First-principles data

compound, space group, functional, result, measured
CaYbBr4, Cmmm, r2SCAN shifted to the HSE06 gap+SOC, refractive index at 589 nm (along a) 1.79; refractive index at 589 nm (along b) 1.81; refractive index at 589 nm (along c) 1.85, -
GaF2, C2/c, r2SCAN shifted to the HSE06 gap, refractive index at 589 nm (perpendicular to the bc plane) 1.74; refractive index at 589 nm (along b) 1.77; refractive index at 589 nm (along c) 1.80, -
Ag3PSe4, I-42m, r2SCAN+rVV10 shifted to the HSE06 gap, refractive index at 589 nm (across c) 3.38; refractive index at 589 nm (along c) 3.44, -
Tl2TeI2Cl4, I4/m, r2SCAN+rVV10 shifted to the HSE06 gap, refractive index at 589 nm (across c) 2.50; refractive index at 589 nm (along c) 3.14, -
TiV3O8, Cc, r2SCAN+U shifted to the HSE06 gap, refractive index at 589 nm (along b) 2.53; refractive index at 589 nm (nearly perpendicular to the ab plane) 2.59; refractive index at 589 nm (at 7° from a) 2.70, -
FeSO4·2H2O, Pccn, r2SCAN+U shifted to the HSE06 gap, refractive index at 589 nm (along a) 1.62; refractive index at 589 nm (along b) 1.63; refractive index at 589 nm (along c) 1.65, -
Na2Np2O7, P21/c, r2SCAN shifted to the HSE06 gap, refractive index at 589 nm (along b) 2.01; refractive index at 589 nm (nearly perpendicular to the ab plane) 2.04; refractive index at 589 nm (at 3° from a) 2.04, -
VSi2O6, C2/c, r2SCAN+U shifted to the HSE06 gap, refractive index at 589 nm (perpendicular to the ab plane) 1.88; refractive index at 589 nm (along b) 1.93; refractive index at 589 nm (along a) 1.98, -
K3Rh(C2O4)2Cl2·4H2O, C2/m, r2SCAN shifted to the HSE06 gap, refractive index at 589 nm (along b) 1.59; refractive index at 589 nm (at 16° from c) 1.60; refractive index at 589 nm (at 43° from a) 1.80, -
LiAgF4, C2/m, r2SCAN shifted to the HSE06 gap, refractive index at 589 nm (at 34° from a) 1.47; refractive index at 589 nm (at 42° from c) 1.95; refractive index at 589 nm (along b) 2.02, -
β-TeI, -, r2SCAN shifted to the HSE06 gap+SOC, refractive index at 589 nm (at 4° from c) 3.87; refractive index at 589 nm (along b) 4.53; refractive index at 589 nm (nearly perpendicular to the bc plane) 5.33, -
diaboleite (Pb2Cu(OH)4Cl2), -, r2SCAN+rVV10 shifted to the HSE06 gap, refractive index at 589 nm (across c) 1.92; refractive index at 589 nm (along c) 1.84, "refractive index 1.98 (diaboleite, at 589 nm, in the basal plane), refractive index 1.85 (at 589 nm, along c, optical mineralogy in visible light)"